First-principles data

optPBE-vdW run on Mo2CuRh intermetallic (#139) finished: atomic volume = 14.5 Å³/atom
WC run on scheelite-type BiAsO4 finished: atomic volume = 12.9 Å³/atom; vs lab value: volume = 12.58 Å³/atom (diffraction)
hybrid DFT (HSE06) run on Ga2CuLiSe2S2 (#5), (010) biaxial strain, ε = +1.2% finished: a-axis length = 7.934 Å, unit-cell parameter b = 10.61 Å, c-axis length = 5.596 Å, ρ_calc = 4.236 g/cm³, average nearest-neighbor distance = 2.353 Å, shortest center-to-vertex distance in the Ga coordination polyhedron = 2.305 Å
hybrid DFT (HSE06) run on A15 InNb3, at p = 6 GPa (remark: doubtful: differences from other cells or methods may come from unequal k-meshes, smearings or other settings) finished: mean density of states in a window of roughly ±0.2 eV centred on EF = 1.205 states/eV per atom
DFT (r2SCAN) run on AuGeAs (#156) finished: formation energy from the elements = 0.13 eV atom⁻¹
SOGGA11 run on Ti3MoN4 (titanium molybdenum nitride) (#187) finished: formation energy from the elements = -1.21 eV atom⁻¹
r²SCAN+SOC run on CdRbSbBr6 (#149) finished: formation energy from the elements = -1.22 eV atom⁻¹
MS2 run on CsRbTeF4Br2 (I-4m2) finished: atomic volume = 30.1 Å³/atom
hybrid DFT (HSE06) run on Zn3Mg2Se4Te (#160) finished: atomic volume = 25.7 Å³/atom
DFT (r2SCAN) run on CoPt2Cu intermetallic (#123) finished: mean density of states in a window of roughly ±0.2 eV centred on EF = 0.642 states/eV per atom, Fermi-surface average of vF = 4.989 10⁵ m/s, spin polarisation near the Fermi level = -47.77 %, maximum local spin moment = 2.224 Bohr magnetons
PET-MAD-S 1.6 (machine-learned potential) run on CaOF (#12) finished: atomic volume = 13.1 Å³/atom
DFT (r2SCAN) run on Mg3Hg3S5Te (#156) (remark: without LO-TO splitting) finished: highest Γ-point phonon frequency = 378 cm-1
DFT (r2SCAN) run on PbSb2O6-type SrSb2O6 (#162) finished: average lattice thermal conductivity at room temperature = 10.58 W/(m K), basal-plane (⊥ c) lattice thermal conductivity at room temperature = 13.36 W/(m K), phonon thermal conductivity along the c-axis at room temperature = 5.040 W/(m K), isotopically pure lattice thermal conductivity κ_pure at room temperature, averaged over x, y and z = 10.65 W/(m K)
HSEsol run on Si4Ge3Sn (Cm), -3% biaxial strain in the (001) plane finished: atomic volume = 22.0 Å³/atom
DFT-PBEsol run on SrSiSO6 (#149) finished: ε(0) = 9.7
DFT-PBEsol run on ZnMg3CdS2Te3 (#8), under biaxial strain of -2.4% in the (001) plane, other dimensions fixed (remark: doubtful) finished: ε(0) = 8.9
DFT (r2SCAN) run on Hf3In3Al2 intermetallic (#189) finished: calculated bandgap energy = 0.00 eV
DFT (r2SCAN) run on In6PSb5 (#25) (remark: without LO-TO splitting) finished: highest Γ-point phonon frequency = 295 cm-1
hybrid DFT (HSE06) run on BaLaPt2Zn2 (P-3m1) finished: calculated bandgap energy = 0.00 eV
WC run on Mn2CoAl (F-43m), +4.5% shear strain between [110] and [001] (remark: doubtful: the run may have ended in a false, metastable or unconverged electronic or spin state) finished: maximum local spin moment = 3.169 Bohr magnetons
DFT-PBEsol run on Rb2GeSeTe (#11), cell parameters taken from K2GeSeTe (remark: doubtful) finished: ε∞ (isotropic average) = 7.136, n∞ (orientational average) = 2.671
DFT (r2SCAN) run on Fe3Ru3Zr2HfSi3 (#44) finished: atomic volume = 13.8 Å³/atom
MACE-MPA-0 (machine-learned potential) run on Zn5S3Se2 (#5) finished: atomic volume = 21.6 Å³/atom
PET-OMAD-S (machine-learned potential) run on HfZrGe2O8 (I-4) finished: bulk modulus B = 223 GPa
hybrid DFT (HSE06) run on NiGaAl intermetallic (#216) finished: bulk modulus B = 120 GPa
DFT-PBEsol run on Ga4Sb3P (P-43m), -1.5% uniaxial strain along [111] finished: atomic volume = 26.0 Å³/atom
HSE06+D3(BJ) run on AlSe (R3m) finished: calculated direct band gap = 2.981 eV
PET-OMat-S (machine-learned potential) run on HfZrTaCu (I4/mmm) finished: bulk modulus B = 128 GPa
PET-OMat-S (machine-learned potential) run on A15 RhNb3, [110] axis strained uniaxially by -1% (remark: without LO-TO splitting) finished: highest Γ-point phonon frequency = 296 cm-1
LC-ωPBE run on Li2O (Pnma), -0.8% uniaxial strain along [100] finished: calculated bandgap energy = 13.24 eV; vs lab value: unstrained Li2O (Fm-3m): band gap = 8.0 eV (single crystal)
DFT (r2SCAN) run on ScMnPt2 intermetallic (#139), cell parameters taken from TiMnPt2 finished: average nearest-neighbor distance = 2.741 Å, mean distance d_avg of the 12 nearest atoms from the Sc site = 2.767 Å
PBEsol+SOC run on NiFe intermetallic (#12) finished: mean density of states in a window of roughly ±0.4 eV centred on EF = 0.834 states/eV per atom, maximum local spin moment = 2.519 Bohr magnetons, largest absolute orbital contribution to an atom's magnetic moment = 0.045 Bohr magnetons; vs lab value: Fe0.5Ni0.5 (alloy, Fm-3m): ordered moment = 2.54 μB (single crystal, for Fe, 300 K, disordered, neutron scattering)